Simulation summary

| Crystal | Symmetry | System | Theory | Net moment [μB per atom] | experiment |
|---|---|---|---|---|---|
| MoFeCo3Cu3 | P-4m2 | - | LDA | 0.51 | - |
| Fe13Mn3 | P4/mmm | +1.5% biaxial strain in the (001) plane | PBEsol | 1.91 | - |
| RuCoNi | C2/m, #12 | +1.5% strain applied along the [010] axis | PBEsol | 0.55 | - |
| Mn2CoNiP2 | P21/m | +1.5% shear strain between [001] and [010] | PBEsol | 0.84 | - |
| V3Mn3Ga2N2 | P-4m2, #115 | (110) plane strained biaxially by -1.5% | PBEsol | 0.38 | - |
| MnVP2 | P-3m1, #164 | - | PBEsol | 0.39 | - |
| Ni6GaAl | P4/mmm, #123 | (001) plane strained biaxially by +1% | PBEsol | 0.18 | - |
| antiferrodistortive EuTiO3 | - | (001) plane strained biaxially by +2.4% | r2SCAN | 1.40 | unstrained EuTiO3 (perovskite, slightly tetragonal at low temperature, I4/mcm): saturation moment per atom = 1.346 μB (powder, SQUID magnetometry) |